Calculated properties

DFT (PBEsol) run on Ti3VC2Sb2 [P3m1], (11-20) slab, 8.0-Å-thick slab finished: vacuum work function = 4.10 eV
DFT (PBEsol) run on La3Pt4Ge4 [Immm], Ge_i^0, 33-atom supercell finished: N(E) within ~0.4 eV of EF = 0.599 states/eV per atom
hybrid DFT (HSE06) run on Sr3Sn2O7 [Cmcm] finished: calculated largest spacing between adjacent energy levels near the Fermi level = 4.141 eV, calculated highest occupied to lowest unoccupied eigenvalue gap = 4.141 eV
WC run on ZrPbO4 [I41/a] finished: average electron effective mass = 0.39 m_0
PBEsol+DMFT run on NbRhCoGa [F-43m], (110) surface, 4.3 Å film finished: max. long-lived d moment (PM state) = 0.209 Bohr magnetons, highest instantaneous on-site magnetic moment of the d electrons = 1.734 Bohr magnetons, quasiparticle mass renormalization = 1.234
DFT (PBEsol) run on VNi7 [Fm-3m], Va_Ni^0 (next to 12 Ni), 32-atom supercell, Ni-rich conditions finished: E_form = 1.67 eV
DFT (r2SCAN) run on Ti2GeO6 [P4_2/mnm], (001) slab, 4.4-Å-thick slab finished: γ_surf = 2.41 J/m^2
BEEF-vdW run on ordered SrSe0.8Te0.2 [I4/m], (001) slab, 12.6-Å-thick slab finished: calculated energy band gap = 2.32 eV
DFT (r2SCAN) run on ordered PbS0.5Se0.5 [Pmn2_1], (100) slab, 4.3-Å-thick slab finished: valence band maximum below the vacuum level = 4.96 eV
r²SCAN+D3(BJ) run on Pd4Cu5 [I4/mmm], (100) surface, 8.0 Å film finished: N(E) within ~0.2 eV of EF = 0.571 states/eV per atom
HISS run on NbRh [P4/mmm] finished: N(E) within ~0.4 eV of EF = 0.696 states/eV per atom
OFR2 run on ordered Hf0.6Zr0.2Ti0.2N [R3m], V_Zr^0, 40-atom host supercell, chemical potentials taken from the elemental phases (remark: doubtful: it includes the strain energy of another functional's geometry) finished: E_form = 2.33 eV
hybrid DFT (HSE06) run on RuPtNi2 [I-4m2], (100) slab, 3.6-Å-thick slab (remark: doubtful: it includes the strain energy of another functional's geometry) finished: γ_surf = 1.49 J/m^2
PET-OMat-S (machine-learned potential) run on Rh4Ni [I4/m] finished: average volume per atom = 13.5 Å^3/atom
DFT (PBEsol) run on VRu2Si [P4/mmm] finished: cell parameter a = 4.147 Å, cell length c = 2.942 Å
optB88-vdW run on MgAu6Zn5 [C2/m], C_i^0, 24-atom supercell finished: N(E) within ~0.4 eV of EF = 0.272 states/eV per atom
optB88-vdW run on RhAl6Ge2 [P31m] finished: N(E) within ~0.4 eV of EF = 0.237 states/eV per atom
DFT (PBEsol) run on cubic antiperovskite Sr3NBi finished: Voigt–Reuss–Hill shear modulus = 39.88 GPa, modulus of elasticity (Hill average) = 93.64 GPa, stiffness matrix element C11 = 104.2 GPa, stiffness matrix element C12 = 19.69 GPa, stiffness matrix element C44 = 38.39 GPa, isotropic Poisson ratio (VRH) = 0.174
hybrid DFT (HSE06) run on MgRh2Ni [I-4m2], (100) slab, 3.7-Å-thick slab finished: N(E) within ~0.2 eV of EF = 0.436 states/eV per atom
DFT (PBEsol) run on Zr3Ti4N7 [R-3m], V substituting for Zr (site 2 of 2), 16.7% V finished: N(E) within ~0.4 eV of EF = 0.410 states/eV per atom
MACE-MPA-0 (machine-learned potential) run on Li2O (lithium oxide) [P4_2/mnm] finished: average volume per atom = 9.8 Å^3/atom; vs lab value: Li2O (Fm-3m): volume 8.26 Å³/atom (diffraction)
HISS run on Ca4IrCu [C2/c], (001) slab, 10.6-Å-thick slab finished: calculated energy band gap = 0.00 eV
sX-LDA run on ScCuOS [P4/nmm], (101) slab, 13.2-Å-thick slab (remark: doubtful: the cells may differ in a second way, such as a distortion that only some of them made, so their differences needn't come from the stated change) finished: calculated minimum vertical band gap = 2.600 eV
mBEEF run on SrScSb [P4/nmm], Ti_Sc, 1 out of 8 (remark: doubtful: it includes the strain energy of another functional's geometry) finished: energy of substitution = -0.21 eV
hybrid DFT (HSE06) run on PtPd2Te6 [P-3m1], V_Pt^0, 36-atom host supercell, chemical potentials taken from the elemental phases (remark: doubtful: it includes the strain energy of another functional's geometry) finished: E_form = 2.36 eV
hybrid DFT (HSE06) run on CaSn2 [R-3m] finished: N(E) within ~0.4 eV of EF = 0.155 states/eV per atom, Voigt–Reuss–Hill shear modulus = 24.09 GPa, modulus of elasticity (Hill average) = 60.27 GPa, stiffness matrix element C11 = 77.59 GPa, stiffness matrix element C12 = 28.99 GPa, stiffness matrix element C13 = 25.19 GPa
hybrid DFT (HSE06) run on TlIn4I5 [Immm], (100) surface, 9.6 Å film finished: γ_surf = 0.09 J/m^2
DFT (r2SCAN) run on Fe2Pd8Au, (001) film, about 12 Å thick (on the ordered crystal's own axes), with Pt for the outermost Pd finished: magnetization M = 0.85 μB/atom
PET-OMat-S (machine-learned potential) run on MnIr2Ni6 [P-1] (remark: not the ground state) finished: formation energy per atom = -0.04 eV/atom
DFT (PBEsol) run on NiTeS2 [R-3m] finished: N(E) within ~0.4 eV of EF = 0.683 states/eV per atom
r²SCAN+D3(BJ) run on α-titanium trichloride, 2D sheet, 1-layer finished: electron affinity χ = 5.05 eV
HSEsol run on MgY3Rh8 [Cm], V_Rh^0 (site 1 of 4), 36-atom supercell finished: N(E) within ~0.4 eV of EF = 0.550 states/eV per atom